Calculated properties

r²SCAN+D3(BJ) predicts that rhombohedral AcBrGeMg in R-3m (at 1.5 GPa) has an a-axis length of 4.520 Å, a c lattice constant of 39.71 Å, a crystallographic density Dx of 5.727 g/cm3, an average distance from each atom to its closest neighbor of 2.938 Å, a shortest Mg–neighbor distance in the first coordination shell of 2.732 Å and a maximum first-shell Mg–neighbour separation r_max of 2.765 Å. DFT-r2SCAN predicts that tetragonal BGaP2 in P-4m2 (uniaxial [001] strain of -0.5%) has an a-axis length of 3.493 Å, a c lattice constant of 5.118 Å, a crystallographic density Dx of 3.790 g/cm3, an average distance from each atom to its closest neighbor of 2.112 Å, a shortest Ga–neighbor distance in the first coordination shell of 2.289 Å and a maximum first-shell Ga–neighbour separation r_max of 2.289 Å. DFT-r2SCAN gives orthorhombic C2Si5Sn in Amm2 an a-axis length of 3.171 Å, a unit-cell parameter b of 7.669 Å, a c lattice constant of 10.44 Å, a crystallographic density Dx of 3.705 g/cm3 and an average distance from each atom to its closest neighbor of 2.070 Å. DFT-PBEsol predicts that orthorhombic gallium monoxide (GaO) in Immm ((001)-plane biaxial strain: +3%) has an a-axis length of 3.376 Å, a unit-cell parameter b of 4.094 Å, a c lattice constant of 8.099 Å, a crystallographic density Dx of 5.087 g/cm3, an average distance from each atom to its closest neighbor of 1.960 Å and a shortest O–neighbor distance in the first coordination shell of 1.960 Å. DFT-PBEsol gives monoclinic Hg3Se2Te in Cm an a-axis length of 7.657 Å, a unit-cell parameter b of 4.433 Å, a c lattice constant of 10.85 Å, a crystallographic density Dx of 8.004 g/cm3, an average distance from each atom to its closest neighbor of 2.678 Å and a mean Te–neighbor distance (4 nearest neighbors) of 2.784 Å. DFT-r2SCAN gives orthorhombic AgSSeTl in I212121 an a-axis length of 5.958 Å, a unit-cell parameter b of 6.121 Å, a c lattice constant of 12.01 Å, a crystallographic density Dx of 6.421 g/cm3, an average distance from each atom to its closest neighbor of 2.576 Å and a mean Ag–neighbor distance (4 nearest neighbors) of 2.596 Å. DFT-r2SCAN gives Fr2WOCl5 in I4mm (at 4 GPa) an a-axis length of 6.780 Å, a c lattice constant of 10.18 Å, a crystallographic density Dx of 5.841 g/cm3, an average distance from each atom to its closest neighbor of 2.473 Å, a shortest Fr–neighbor distance in the first coordination shell of 3.397 Å and a maximum first-shell Fr–neighbour separation r_max of 3.501 Å. DFT-r2SCAN gives rhombohedral Ge3Hf3N8 in R-3m an a-axis length of 6.073 Å, a c lattice constant of 15.34 Å, a crystallographic density Dx of 8.800 g/cm3, an average distance from each atom to its closest neighbor of 2.036 Å, a shortest Hf–neighbor distance in the first coordination shell of 2.018 Å and a maximum first-shell Hf–neighbour separation r_max of 2.159 Å. DFT-PBEsol gives cubic HgSr in Pm-3m an a-axis length of 3.922 Å, a crystallographic density Dx of 7.930 g/cm3, an average distance from each atom to its closest neighbor of 3.397 Å and a mean Sr–neighbor distance (8 nearest neighbors) of 3.397 Å. When it is measured, a = 3.922 Å (diffraction). DFT-r2SCAN gives tetragonal Cu2RhTi in I4/mmm an a-axis length of 3.570 Å, a c lattice constant of 8.139 Å, a crystallographic density Dx of 8.895 g/cm3 and an average distance from each atom to its closest neighbor of 2.524 Å. DFT-r2SCAN predicts that tetragonal Au2RhSc in P4/mmm (uniaxial [110] strain of -1.5%) has an a-axis length of 3.943 Å, a c lattice constant of 4.240 Å, a crystallographic density Dx of 13.65 g/cm3, an average distance from each atom to its closest neighbor of 2.756 Å, a shortest Au–neighbor distance in the first coordination shell of 2.756 Å and a maximum first-shell Au–neighbour separation r_max of 2.895 Å. DFT-r2SCAN gives rock-salt scandium nitride in Fm-3m an a-axis length of 4.510 Å, a crystallographic density Dx of 4.270 g/cm3 and an average distance from each atom to its closest neighbor of 2.255 Å. In experiments on it, a = 4.502 Å (rocksalt) and the density is 4.21 g/cm³ (cubic, theoretical density). DFT-r2SCAN gives L21 GaRu2V an a-axis length of 5.980 Å, a crystallographic density Dx of 10.03 g/cm3 and an average distance from each atom to its closest neighbor of 2.589 Å. Experiment gives it a = 5.989 Å. DFT-r2SCAN gives K2CaIBr3 in Cm an a-axis length of 13.84 Å, a unit-cell parameter b of 4.346 Å, a c lattice constant of 9.359 Å, a crystallographic density Dx of 3.271 g/cm3, an average distance from each atom to its closest neighbor of 3.056 Å and a lattice parameter β (conventional cell) of 119.0 deg. DFT-r2SCAN gives In3S2 in C2/m an a-axis length of 6.760 Å, a unit-cell parameter b of 3.908 Å, a c lattice constant of 9.665 Å, a crystallographic density Dx of 5.466 g/cm3, an average distance from each atom to its closest neighbor of 2.760 Å and a mean S–neighbor distance (6 nearest neighbors) of 2.897 Å. DFT-r2SCAN gives In4BAs2PSb2 in Cm (-0.8% biaxial strain in the (001) plane) an a-axis length of 13.93 Å, a unit-cell parameter b of 4.170 Å, a c lattice constant of 10.35 Å, a crystallographic density Dx of 5.596 g/cm3, an average distance from each atom to its closest neighbor of 2.432 Å and a shortest In–neighbor distance in the first coordination shell of 2.543 Å.